DFT results

Experiment gives Sr2SiS4 (monoclinic P21/m) a band gap of 4.35 eV (powder, diffuse reflectance). At the HSE level, Sr2SiS4 [Ama2] shows a calculated bandgap of 4.41 eV.
According to r²SCAN, YbRbFr2F6 [Fm-3m] has an energy separation to the next valence band of the same spin of 0.00 eV and an energy separation between the spin-up and spin-down valence-band maxima of 0.97 eV.
According to r2SCAN+rVV10, C6H5AgN2S [P2_12_12_1] has an electric field gradient Vzz at Ag of 7.10 ×10²¹ V/m², a silver electric field gradient (EFG) asymmetry parameter of 0.22, an electric field gradient Vzz at S of 20.8 ×10²¹ V/m², a sulfur electric field gradient (EFG) asymmetry parameter of 0.10, an absolute value of eQV_zz/h at the sulfur nucleus of 35.0 MHz and a highest pure quadrupole resonance frequency of sulfur of 17.5 MHz.
According to r2SCAN+rVV10, C4H11NO3S [P2_1/c] has a m*h (21° off [101]) of 3.5 m₀ and a m*h (7° off [10−1]) of 46 m₀.